{"compound": "Li4Mg3ZnAs4", "space_group": "#215", "method": "PET-OMAD-S (machine-learned potential)", "aggregate shear-wave velocity VS [km s⁻¹]": 3.180, "θD from elastic constants [K]": 393.1}
{"compound": "aluminum (Al)", "system": "uniaxial strain ∥ [110]: +1%, transverse dimensions constant", "method": "r²SCAN", "near-Fermi-level density of states (DOS, window half-width ≈ 0.2 eV) [states/eV per atom]": 0.353, "average Fermi velocity [10⁵ m/s]": 15.41, "isotropically averaged Drude plasma energy [eV]": 12.37, "direction-averaged ρλ [10⁻¹⁶ Ω m²]": 5.316, "strain energy Es [meV per atom]": 1.015, "tension-positive uniaxial stress [GPa]": 1.735, "observed": "unstrained Al (Fm-3m): plasma energy 14.76 eV (Drude parameter), product of resistivity and mean free path 7.6 10⁻¹⁶ Ω m² (single crystal, by Fuchs' model, residual resistivity against thickness)"}
{"compound": "rhombohedral aluminum fluoride", "system": "under biaxial strain of +1.5% in the (0001) plane", "method": "PBE0@PBE", "calculated smallest direct gap [eV]": 10.91, "observed": "unstrained AlF3 (R-3c): band gap 11.0 eV (approximate value)"}
{"compound": "AuCuAl2", "space_group": "#10", "method": "GGA-PBEsol", "mean atomic volume [Å3/atom]": 15}
{"compound": "Y2ZnCu", "space_group": "#225", "method": "GGA-PBE", "polycrystalline shear modulus in the Voigt-Reuss-Hill approximation [GPa]": 32.02, "Hill-averaged Young's modulus [GPa]": 82.71, "ω_max(Γ) of the simulation cell [cm⁻¹]": 155.6, "VRH Poisson's ratio": 0.292, "longitudinal wave velocity of the polycrystalline aggregate [km s⁻¹]": 4.331, "aggregate shear-wave velocity VS [km s⁻¹]": 2.349}
{"compound": "LiBi", "space_group": "#123", "method": "GGA-PBE", "near-Fermi-level density of states (DOS, window half-width ≈ 0.2 eV) [states/eV per atom]": 0.335, "average Fermi velocity [10⁵ m/s]": 12.67}
{"compound": "sudburyite (PdSb)", "space_group": "P63/mmc", "method": "GGA-PBEsol", "mean atomic volume [Å3/atom]": 20, "observed": "volume 20.10 Å³/atom (diffraction)"}
{"compound": "Zr2HfCN2", "space_group": "#139", "method": "vdW-DF-cx", "E_f [eV atom⁻¹]": -1.9}
{"compound": "Sn2TeSe", "space_group": "P4/mmm", "method": "PET-OMAD-S (machine-learned potential)", "mean atomic volume [Å3/atom]": 29}
{"compound": "Cr3Si-type V3Ge", "method": "LDA", "E_f [eV atom⁻¹]": -0.4, "observed": "formation enthalpy -141.2 kJ/mol (cubic, 298 K)"}
{"compound": "InAlP2", "space_group": "#115", "system": "lattice parameters set to GaAlP2 values", "method": "HSE06@PBE", "calculated VBM–CBM gap [eV]": 2.0, "observed": "Al0.5In0.5P (alloy, F-43m): smallest direct gap 2.69 eV (film, 5 K)"}
{"compound": "Nb2VCN2", "space_group": "#187", "method": "MACE-MPA-0 (machine-learned potential)", "E_f [eV atom⁻¹]": -0.7}